Calculated properties

Experimentally, GaN (P63mc) has an electron affinity of 4.1 eV (n-type). We ran GGA-PBEsol on the (110) surface of zinc-blende GaN (F-43m) (6.4 Å film) and found that its electron affinity is 4.20 eV.
We ran GGA-PBEsol on a sheet of HAlO2 and found that its lattice constant a is 2.881 Å, its lattice constant b is 3.659 Å, its height between the outermost atoms is 5.256 Å and its mean distance from O to its nearest neighbour is 1.414 Å.
In the lab, Bi2Se3 (R-3m) shows a volume of 28.38 Å³/atom (diffraction). When rhombohedral Bi2Se3 (R-3m) is calculated with DFT-LDA, the volume is 27.9 Å³/atom.
We ran GGA-PBE on a TiGeSi(110) slab (F222, orthorhombic) (film thickness 4.3 Å) (remark: doubtful) and found that its work function is 3.90 eV.
We ran rSCAN on Co3Cu2AgSn2 (Pmm2, orthorhombic) and found that its net magnetic moment is 0.57 μB/atom.
Experimentally, bulk InSb (sphalerite, F-43m) has a band gap of 0.17 eV (300 K, direct). When the (110) surface of zinc-blende InSb (F-43m) (9.4 Å film) is calculated with GGA-PBE, the calculated band gap is 0.70 eV.
We ran GGA-PBEsol on ZnCd3O4 (P-43m, cubic) and found that its energy of mixing from ZnO and CdO in the F-43m structure is 11.55 meV/atom.
When Ga3AlS6 (R3) is calculated with r²SCAN, the volume is 17.9 Å³/atom.